Formula, Symmetry, System, Theory, Remark, Result, experimental value
KCaBiI6, "P312, No. 149", -, vdW-DF-cx, -, theoretical band gap 2.80 eV, -
Rb2K4SbP, "R-3m, No. 166", -, a fit to the RPA's screening (on r2SCAN's bands), -, inverse range of the screening 1.09 Å⁻¹, -
KMnO2, "I-42d, No. 122", -, r2SCAN+U, -, volume 14.6 Å³ per atom, -
BaCuBi, "P63/mmc, No. 194", compare: mixture, RPBE, -, volume in RPBE 32.88 Å³ per atom; formation energy in RPBE -0.564 eV per atom, volume = 30.43 Å³/atom (diffraction)
MgPtPb, "Pnma, No. 62", -, r²SCAN, -, volume 21.2 Å³ per atom, -
Rb4Sc5S10, "C2/m, No. 12", -, r²SCAN, -, volume 25.3 Å³ per atom, -
Zr3In, Pm-3m, -, PBE, -, formation energy -0.25 eV per atom, -
CuGeO3 (copper germanate), "P2/m, No. 10", -, r²SCAN, -, "lead of the lowest order, collinear or not, over parallel spins 4 meV per magnetic atom", -
NaMnSi, P4/nmm, -, r²SCAN, the magnetic order is undecided, net magnetic moment 0.00 μB per atom, -
HfGeTe4, Cmc21, -, r2SCAN+rVV10, -, density 7.10 g/cm³; energy above competing phases -14 meV/atom; cohesive energy 3.99 eV/atom, "density = 7.35 g/cm³ (orthorhombic, 113 K, X-ray density)"
MgAgGa, "Pnma, No. 62", -, r²SCAN, -, net magnetic moment 0.00 μB per atom, -
CsKS, "P63mc, No. 186", -, PBE, -, theoretical band gap 2.46 eV, -
GdPtAu4, "R3m, No. 160", -, r²SCAN, -, largest atomic moment 7.08 μB; magnetisation 0.73 T; size of the spin polarisation at Fermi level 28 %; lead of parallel spins over the best other order 5 meV per magnetic atom, -
BaIrBiF, "P4/nmm, No. 129", -, r²SCAN, -, volume 23.3 Å³ per atom, -
Rb2LiAs, "Cmcm, No. 63", -, r2SCAN+rVV10, -, density 3.17 g/cm³; energy above competing phases -8 meV/atom; cohesive energy 2.16 eV/atom, -
CsK3Pd2H4, "P4/mmm, No. 123", -, r²SCAN, -, formation energy -0.29 eV per atom, -
Li2HfSe2S, Immm, -, HSE06, -, volume 19.5 Å³ per atom, -
Fe2IrTcO8, "P2, No. 3", -, r²SCAN, -, energy above competing phases 69 meV/atom; cohesive energy 5.16 eV/atom; states at Fermi level 0.23 per eV per atom, -
CaMn2Cl6, Pnnm, -, r2SCAN+U, -, largest atomic moment 4.51 μB; magnetisation 0.00 T; lead of parallel spins over the best other order -16 meV per magnetic atom, -
NaSnO(AsO4), "C2/c, No. 15", -, PBE, -, density 4.62 g/cm³; energy above competing phases -29 meV/atom; cohesive energy 4.40 eV/atom, -
vacancy-ordered double perovskite cesium platinum iodide, -, "gap: HSE06, wavelength: 589, thickness: 500", "PBE with spin-orbit coupling, by independent particles and with the shift to HSE06's gap, at long wavelengths", -, long-wave refractive index by independent particles with spin-orbit coupling 2.51; long-wave birefringence by independent particles with spin-orbit coupling 0.000, -
LuBiSe3, "C2/m, No. 12", -, "an optimally tuned hybrid (PBE-based, with a spin-orbit correction)", -, "theoretical excess of the least direct gap over the band gap, by the optimally tuned hybrid 0.14 eV", -
NaBF4 (sodium tetrafluoroborate), "P3121, No. 152", -, PBE, -, shear modulus 8.2 GPa; Young's modulus 20 GPa, -
La2ICl2, "C2/m, No. 12", "gap: HSE06, wavelength: 589, thickness: 500", "r2SCAN+rVV10 with independent particles and HSE06's gap, at long wavelengths", -, long-wave refractive index by independent particles 3.04; long-wave birefringence by independent particles 0.390, -
ThFeNi2Pt2, "Amm2, No. 38", -, r²SCAN, -, volume 15.9 Å³ per atom, -
HgAu2O4, I41/a, -, r2SCAN+D4, -, volume 13.1 Å³ per atom, -
LaAc2MnO, P4/mmm, -, r²SCAN, -, density 7.72 g/cm³; energy above competing phases 146 meV/atom; cohesive energy 4.50 eV/atom; states at Fermi level 0.75 per eV per atom, -
LiCa2Pt, Fm-3m, -, PBE, -, formation energy -0.52 eV per atom, -
Ge5Sb2Te5, "P3m1, No. 156", -, optB86b-vdW, -, volume 28.1 Å³ per atom, -
Na2NiAuO4, "P2/c, No. 13", -, r2SCAN+rVV10, -, net magnetic moment 0.00 μB per atom, -
L12 FePd3, Pm-3m, -, PBE, -, largest atomic moment 3.35 μB; magnetisation 0.85 T; size of the spin polarisation at Fermi level 48 %; lead of parallel spins over the best other order 49 meV per magnetic atom, "ordered moment = 2.7 μB (Cu3Au type, for Fe), saturation moment per atom = 1.09 μB (experimental moment per formula unit)"
RbKAuAs, "Pmmn, No. 59", species: K, r2SCAN+rVV10, -, energy to give off solid K 0.78 eV per K atom; mass that the first step gives off as K 4.9 %, -